Calculated properties

When NiAl (CsCl structure (B2), Pm-3m) is measured, the work function is 4.81 eV ((110) face, photoemission low-energy cutoff).
Q: What does r2SCAN+rVV10//rev-vdW-DF2 give for the (111) face of nickel monoaluminide (NiAl) (Pm-3m) (outer planes as cut: Ni/Al/Ni/Al at depths of 0.0/0.8/1.7/2.5 Å) (remark: not checked against measurements)?
A: The WF is 4.48 eV.

Task: estimate the r2SCAN on r2SCAN+rVV10 geometries result for a surface Mo atom (bonded to H, O and 10 Mo, and to Si of the adsorbate; 1.1 Å below the adsorbate-free surface's top heavy atom) beside reacted trisilylamine (split into H6NSi3 (on Mo and O) and 3 × H (on Mo)) on O-covered Mo(110) (0.50 ML, threefold sites, 2×1) (adsorption density 0.89 nm⁻²) (remark: other products may be lower).
Answer: ground-state q_Bader(Mo) 0.44 e and QTAIM charge of Mo in the presence of the core hole, including the hole's charge -0.04 e

Q: What does r2SCAN-D4//ωB97X-D3(BJ) give for the gas-phase dissociative ionization e⁻ + AlMe2(NMe3) → AlMe2⁺ + NMe3 + 2 e⁻ (remark: not checked against measurements)?
A: The reaction threshold energy from thermochemistry at 0 K is 7.29 eV.

Task: estimate the r2SCAN+rVV10 result for a rearranged form of bare monoclinic HfO2(001), after adsorbing 8.5 HCl per nm² (1.05 nm² cell) (remark: a rebuilt layer, which a real surface needn't reach; from a provisional projection).
Answer: average ICOHP of the Cl-Hf bonds for added Cl coordinated to 1 Hf -4.03 eV and mean ICOBI per Cl–Hf bond, added Cl with 1 Hf neighbors 0.64

Task: estimate the DD-PBE0 on HSE06 geometries result for a Mn_Ga center in IGZO (InGaZnO4) (P2/m) (Ga and Zn ordered in rows, charge +1, spin 3/2, about Cs symmetry, nucleus: O with 1 Mn at 1.78 Å and 2 Zn at 2.04 Å, 1.78 Å from the atom with the most spin).
Answer: isotropic ¹⁷O hyperfine constant A_iso -2.21 MHz, anisotropic part b of the ¹⁷O hyperfine interaction (A∥ = a_iso + 2b) 9.05 MHz, ¹⁷O quadrupolar coupling constant CQ -7.14 MHz and Voronoi spin population of the atom -0.016 electrons

Q: What does LAK on r2SCAN geometries give for the monoclinic β polymorph of Ga2O3 (C2/m) with Ga-site Ta doping (site fraction 8.33%, dopant density 3.2×10²¹/cm³) (periodic supercell, dopant charge state q = 0, site next to 6 O, undoped r2SCAN cell parameters, SOC not included) (remark: the same calculation in HSE06 missed its lab check; dopant states pin the Fermi level, so the carrier count is an estimate)?
A: The EF − E_VBM is 4.961 eV, the blue shift of the absorption edge is 1.718 eV, the optical effective mass of electrons m*_opt is 0.543 m_e and the bare free-carrier plasmon energy is 2.23 eV.

Q: What does ωB97X-D3(BJ) give for gaseous AsOBr⁻ (doublet, anion of: bromooxoarsenic)?
A: The ZPE is 0.082 eV.

Task: estimate the scalar-relativistic MP2 result for an isolated Sc⁰–Ag⁰ atom pair (lowest state identified, spin-unrestricted SCF) (remark: unlike r2SCAN's).
Answer: twice the total spin projection (2S_z) at 1.8 Å 0.00, twice the total spin projection (2S_z) at 2 Å 0.00, twice the total spin projection (2S_z) at 2.2 Å 0.00 and twice the total spin projection (2S_z) at 2.4 Å 0.00